Simulation summary

With r²SCAN+U, we obtain for triclinic Mn3Ti5O12 (space group P1) a maximum local magnetic moment of 4.14 μB, a magnetic polarization J of 0.16 T and an energetic preference for ferromagnetism over the lowest-lying alternative ordering of -22 meV per magnetic atom.

Calculations on orthorhombic Co2RhSn3 (space group Cmmm) with r²SCAN yield a cell volume per atom of 17.6 A^3/atom.

With r²SCAN, we obtain for tetragonal CsFeS2 (space group I-42d) a maximum local magnetic moment of 3.35 μB, a magnetic polarization J of 0.00 T and an energetic preference for ferromagnetism over the lowest-lying alternative ordering of -551 meV per magnetic atom.

Calculations on tetragonal KBaMn4P4 (space group P4/mmm) (double counting: fixed, kelvin: 600) with PBEsol+DMFT at 600 K with a fixed double counting, paramagnetic yield a PM-state E_gap (DMFT) of 0.0 eV, a largest persistent on-site moment along one axis in the paramagnetic DMFT solution of 3.1 μB and a highest DMFT-calculated instantaneous local moment along the quantization axis of 3.40 μB.

With r²SCAN+rVV10, we obtain for monoclinic K2Ge2TeO8 (space group C2/m) a cell volume per atom of 13.9 A^3/atom.

Calculations on tetragonal LaCuO (space group I4/mmm) with PBE yield a calculated density of 5.67 g/cm^3, an energy relative to the most stable decomposition products of 629 meV/atom, an E_coh per atom of 4.98 eV atom⁻¹ and an electronic DOS g(E_F) of 0.52 per eV per atom.

Experiment gives MgTe (phase not stated) a band gap of 3.6 eV. With HSE06, we obtain for B2 MgTe a calculated energy band gap of 0.00 eV.

Calculations on tetragonal Ba2ZnO2Cl2 (space group I4/mmm) with r²SCAN yield a calculated density of 5.16 g/cm^3, an energy relative to the most stable decomposition products of 34 meV/atom and an E_coh per atom of 4.52 eV atom⁻¹.

With r²SCAN+rVV10, we obtain for InAlN2 (space group I-42d) a cell volume per atom of 12.6 A^3/atom.

Calculations on hexagonal Ti7B10C2 (space group P-6m2) with PBE yield a rigidity modulus of 238 GPa and an elastic modulus (E) of 541 GPa.

Calculations on orthorhombic TaOs2B6 (space group Cmcm) (spin-unpolarized) with r²SCAN yield a cell volume per atom of 9.3 A^3/atom.

Calculations on BaCuVSe4 (space group P4/n) with HSE06 yield a calculated direct gap E_g^dir of 1.80 eV.

With PBE, we obtain for Y2Ni8B2H3 (space group P6mm) a calculated energy band gap of 0.00 eV.

With r²SCAN, we obtain for TaSiAs (space group P4/nmm) a net magnetization of 0.00 μB per atom.

Calculations on tetragonal MnAl2 (space group I4/mmm) (spin-unpolarized) with r²SCAN yield a calculated density of 4.66 g/cm^3, an E_coh per atom of 3.53 eV atom⁻¹ and an electronic DOS g(E_F) of 2.237 per eV per atom.

When SrNb2O6 (P21/c) is measured, the volume is 13.18 Å³/atom (diffraction). With r²SCAN, we obtain for SrNb2O6 (space group P21/c) a cell volume per atom of 13.3 A^3/atom.

With r²SCAN, we obtain for CsMgFeTe3 (space group Cmcm) a maximum local magnetic moment of 3.51 μB, a magnetic polarization J of 0.00 T and an energetic preference for ferromagnetism over the lowest-lying alternative ordering of -222 meV per magnetic atom.

Calculations on monoclinic Li5CrMn3Sb4 (space group Cm) with r²SCAN yield a maximum local magnetic moment of 4.18 μB, a magnetic polarization J of 0.00 T and an energetic preference for ferromagnetism over the lowest-lying alternative ordering of -324 meV per magnetic atom.

With r²SCAN+D4, we obtain for B2H5Cl (space group P21/m) a ΔE_f of -0.23 eV atom⁻¹.

Calculations on monoclinic FeRe2O8 (space group P2_1) with r²SCAN+U (remark: the magnetic order is undecided) yield a net magnetization of 0.00 μB per atom.

Calculations on LaMn2SiP (space group I4mm) with r²SCAN yield a calculated density of 5.70 g/cm^3, an E_coh per atom of 4.51 eV atom⁻¹ and an electronic DOS g(E_F) of 0.418 per eV per atom.

With r²SCAN, we obtain for cubic La6Al2CN (space group Fm-3m) a net magnetization of 0.00 μB per atom.

Calculations on trigonal LaAcUO6 (space group P3m1) with r²SCAN yield a calculated energy band gap of 1.66 eV.

Calculations on cubic MgTaFe4 (space group F-43m) with r²SCAN yield a net magnetization of 1.19 μB per atom.